DFT results

GaFeV (I4mm), (110) facet, 18.1 Å film; PBEsol; theoretical band gap: 0.0 eV
Ti$_2$Hf$_2$N$_3$ (P$\bar{1}$), neutral vacancy on the N sublattice (next to 3 Hf and 3 Ti), 35-atom cell, from the pure elements; PET-MAD-S 1.6 (machine-learned potential); energy of formation: 4.3 eV
ordered Mg$_{0.25}$Cd$_{0.75}$O (Cmmm); PBEsol; volume per atom: 12 Å³/atom
FeTiP (P$\bar{6}$2m), (10$\bar{1}$0) facet, 15.3 Å film; r2SCAN (remark: doubtful); workfunction: 3.6 eV
Sc$_4$AsSe$_4$ (I4/m), (110) facet, 18.0 Å film; vdW-DF-cx; density of electronic states g(E) within roughly 0.2 eV on either side of the Fermi level: 0.335 states/eV per atom
HfTa3V4C8 (Pm), neutral Hf-on-Ta antisite (site 1 of 3), 32-atom cell; r2SCAN; density of electronic states g(E) within roughly 0.4 eV on either side of the Fermi level: 0.400 states/eV per atom
molybdenum ditelluride (P6$_3$mc), freestanding sheet, 1 layer; LDA; electron affinity (EA): 3.9 eV [lab value: MoTe2 (P63/mmc): electron affinity 4.14 eV (film, 5.6 nm, UPS valence edge combined with the Tauc gap)]
Al$_5$InAs$_5$Sb (Cm), neutral vacancy on the As sublattice (site 2 of 5), 36-atom cell, from the pure elements; HSE06 (remark: doubtful: it includes the strain energy of another functional's geometry); energy of formation: 4.0 eV
Al$_{12}$GaZn$_3$ (P4/mmm), neutral Ga on the Al site (site 5 of 5), 32-atom cell; EV93; density of electronic states g(E) within roughly 0.4 eV on either side of the Fermi level: 0.387 states/eV per atom
iron tetraphosphide, thin (110)-oriented layer, about 9 Å thick, with As for the outermost P; HSE12; theoretical band gap: 1.8 eV
ZnSiPAs (I2$_1$2$_1$2$_1$), Ge replacing P, 1 in 8; r2SCAN; cell parameter a: 5.460 Å; unit-cell parameter b: 5.526 Å; c-axis length: 10.79 Å; average distance from the dopant site to its 4 nearest neighbors: 2.406 Å; change in average atomic volume: 0.963 %
AlAg$_7$ (P$\bar{1}$), neutral vacancy on the Ag sublattice (site 3 of 4), 24-atom cell, Ag-rich; HSE06 (remark: doubtful: it includes the strain energy of another functional's geometry); energy of formation: 0.7 eV